Computed values

LaZn4Pd (F-43m, cubic) by PET-MAD-S 1.6 (machine-learned potential) (remark: doubtful: the cell is unstable against strain in DFT) → C11 75.52 GPa, C12 80.63 GPa, C44 -5.48 GPa
Cd3ZnTe4 (Pmm2) by r²SCAN → cell volume per atom 33 Å³ per atom
Cd7S6Se (R3m, rhombohedral) by GGA-PBEsol → Debye temperature derived from elastic moduli 213.1 K
γ-indium(II) selenide, uniaxial [1-100] strain of -2% by evGW@r2SCAN → calculated bandgap energy 1.7 eV [observed: unstrained InSe (R3m): band gap = 1.26 eV (300 K, Photoluminescence)]
SrCaAlTaO6 (F-43m, cubic) by r2SCAN+D3(BJ) → highest phonon frequency at q = 0 for the cell used in the calculation 906.3 cm⁻¹
ScNi2In (Fm-3m, cubic) by r²SCAN → resistivity ρ at 300 K 15 micro-ohm cm
SrNiCuGa (R3m, rhombohedral) by HSE → calculated bandgap energy 0.0 eV
ordered Ca2MgSb0.5As0.5Bi (Cm, monoclinic) by GGA-PBEsol (remark: without LO-TO splitting) → highest phonon wavenumber at q = 0 (without LO–TO splitting) 269 cm⁻¹
LiLaS2 (I41/amd) by GGA-PBEsol → Debye temperature derived from elastic moduli 288.1 K
VGe2 (P6222) by GGA-PBEsol → heat of formation -0.3 eV atom⁻¹
infinite-layer SrCuO2, shear strain of +2.25% between the [110] and [001] directions by r²SCAN → minimum optical phonon frequency ω_min at the Γ point (imaginary modes negative) 151.7 cm⁻¹
HgHfBr6 (R-3) by DFT-LDA (remark: doubtful: it includes the strain energy of another functional's geometry) → heat of formation -1.3 eV atom⁻¹
Mn2CoAl (F-43m), +0.5% uniaxial strain along [001] by PBEsol+DMFT → largest screened d-shell local moment in the paramagnetic phase 3.148 Bohr magnetons, maximum instantaneous local moment of a d shell 3.408 Bohr magnetons
Hf2NbV5S12 (P1, triclinic), biaxial ε∥ = +3.6%, (001) plane by MACE-MPA-0 (machine-learned potential) → minimum optical phonon frequency ω_min at the Γ point (imaginary modes negative) 49.17 cm⁻¹
Pd2CuSn (I4/mmm, tetragonal) by GGA-PBEsol → bulk modulus K 168 GPa
SrAl2Te4 (I422, tetragonal) by r²SCAN → minimum optical phonon frequency ω_min at the Γ point (imaginary modes negative) 40.55 cm⁻¹, isotropic average of the lattice thermal conductivity tensor at 300 K 1.431 W/m-K, basal-plane (⊥ c) lattice thermal conductivity at T = 300 K 0.815 W/m-K, c-axis component of the lattice thermal conductivity tensor at 300 K 2.664 W/m-K, orientation-averaged phonon thermal conductivity at 300 K for isotopically pure material 1.445 W/m-K